In experiments on CuInTe2 (I-42d), the Debye temperature is 195 K (calorimetric, specific heat). CuInTe2 (Pmn21) was studied in DFT (PBEsol), where its elastic Debye temperature equals 185.4 K.